DFT results

zinc-blende SnC (F-43m), -1.6% uniaxial strain along [110] by HSE06@PBE → computed minimum direct energy gap 1.506 eV
tetragonal Sr2ZrTiO6 (#123) by PBE0 → computed minimum direct energy gap 4.382 eV
monoclinic Ga3TeSe2 (#8), -3.6% biaxial strain in the (001) plane by PBE+D3(BJ) → computed minimum direct energy gap 0.480 eV
Ta2O5 (Pmmn), -0.75% uniaxial strain along [010] by HSE06@PBE → computed minimum direct energy gap 4.841 eV [experiment: unstrained Ta2O5 (Amm2): band gap = 4.0 eV (powder, diffuse reflectance)]
rutile tin dioxide by HSE06@PBE → computed minimum direct energy gap 2.379 eV [experiment: band gap = 3.7 eV (rutile)]
SnSi2 (C2/m) by MS2 → computed minimum direct energy gap 1.005 eV
triclinic VAsO5 (vanadyl arsenate) (#2), +2% biaxial strain in the (001) plane by r2SCANh → computed minimum direct energy gap 2.398 eV
monoclinic HfSe2 (hafnium diselenide) (#14) by GGA-PBEsol → computed minimum direct energy gap 0.806 eV [experiment: HfSe2 (1T, P-3m1): smallest direct gap = 2.02 eV (reflectivity)]
tetragonal SrCaTi2O6 (#123) by r2SCAN meta-GGA → computed minimum direct energy gap 2.564 eV
In2SeS, isolated sheet by HSEsol → computed minimum direct energy gap 2.673 eV
lanarkite (Pb2SO5) by DFT-LDA → computed minimum direct energy gap 3.046 eV
phase V sodium sulfate by PBE0@PBE → computed minimum direct energy gap 7.598 eV
tetragonal Li2SrSnS4 (#121), +2.4% uniaxial strain along [100], other dimensions held by GW (G0W0 from PBE) → computed minimum direct energy gap 3.961 eV [experiment: unstrained Li2SrSnS4 (I-42m): band gap = 3.1 eV (powder, optical absorption edge)]
monoclinic Pb2ZrTiO6 (PZT 50/50) (#14) by HSE06 hybrid DFT → computed minimum direct energy gap 2.476 eV
hexagonal SiO2 (silica) (#180), +1% uniaxial strain along [11-20] by PBE0@PBE → computed minimum direct energy gap 8.340 eV [experiment: unstrained SiO2 (P42/mnm): optical gap = 8.75 eV (single crystal, 290 K, optical absorption threshold)]
rhombohedral CdInAlO4 (#160) by GGA-PBEsol → computed minimum direct energy gap 1.086 eV
Sr2SnS4 (Ama2), +2% uniaxial strain along [100] by HSE06@PBE → computed minimum direct energy gap 3.528 eV
rhombohedral Cd2SeTe (#160), +3% biaxial strain in the (0001) plane, other dimensions held by HSEsol → computed minimum direct energy gap 0.927 eV
tetragonal HfZrO4 (HZO) (#115), -0.8% biaxial strain in the (110) plane by GW (G0W0 from PBE) → computed minimum direct energy gap 5.963 eV
trigonal ScCu2GaO4 (#149), -1.5% biaxial strain in the (0001) plane by GGA-PBEsol → computed minimum direct energy gap 1.664 eV
BaAlSiH (P3m1), +1% biaxial strain in the (0001) plane, other dimensions held by HSE06@PBE (remark: doubtful: the k-points may have missed a band edge, or a crossing of bands) → computed minimum direct energy gap 1.516 eV
monoclinic Li2CuTeS3I (#8), +2% biaxial strain in the (010) plane by PBEsol0 → computed minimum direct energy gap 2.818 eV
CuPt-ordered InAlP2 by HSE06@PBE → computed minimum direct energy gap 2.392 eV [experiment: In0.5Al0.5P (zincblende random alloy, F-43m): smallest direct gap = 2.6 eV (film, low-temperature optical absorption)]
monoclinic GeSn2N4 (#11), +3% biaxial strain in the (001) plane by GGA-PBE (remark: doubtful: the gap is so narrow that the bands may be crossed or inverted) → computed minimum direct energy gap 0.186 eV